First-principles data

With DFT (r2SCAN), we obtain for monoclinic K2Cu4Sc4S9 (C2/m) a volume per atom of 19.1 Å^3/atom.
With DFT (r2SCAN), we obtain for Mg2Rh5GeB2 (P4/mbm) a volume per atom of 12.7 Å^3/atom. In experiments on it, the volume is 12.61 Å³/atom (diffraction).
With DFT (r2SCAN), we obtain for tetragonal Pr2RuOsP2O2 (P-4m2) a volume per atom of 17.1 Å^3/atom.
Calculations on KSeCN (P21/c) with r²SCAN+rVV10 yield a volume per atom of 23.2 Å^3/atom.
Calculations on rhombohedral BiMgTi(PO4)3 (R3c) with DFT (r2SCAN) yield a volume per atom of 12.4 Å^3/atom.
Calculations on monoclinic Lu5Co4Si14 (P21/c) with DFT (r2SCAN) yield a volume per atom of 15.4 Å^3/atom.
With DFT (r2SCAN), we obtain for orthorhombic YGe (Pnma) a volume per atom of 22.7 Å^3/atom.
With r²SCAN+U, we obtain for monoclinic BaLa4Cr4TiO15 (C2/c) a volume per atom of 11.9 Å^3/atom.
With DFT (r2SCAN), we obtain for tetragonal SrMg2InSi (I4mm) a volume per atom of 25.1 Å^3/atom.
With DFT (r2SCAN), we obtain for monoclinic AgSeS (P2/m) a volume per atom of 21.9 Å^3/atom.
With DFT (r2SCAN), we obtain for Y2ScAuO (P4/mmm) a volume per atom of 19.4 Å^3/atom.
With r²SCAN+rVV10, we obtain for monoclinic K5PaTe5 (C2/m) a volume per atom of 42.2 Å^3/atom.
Calculations on orthorhombic GdRhPt (Imma) with DFT (r2SCAN) yield a volume per atom of 18.3 Å^3/atom.
Calculations on trigonal EuCd(OH)2Cl2 (P3m1) with DFT (r2SCAN) yield a volume per atom of 16.5 Å^3/atom.
With r²SCAN+rVV10, we obtain for orthorhombic NaPu2Te3 (Immm) a volume per atom of 32.5 Å^3/atom.
With r²SCAN+U, we obtain for monoclinic CaMn4O6 (P21) a volume per atom of 11.2 Å^3/atom.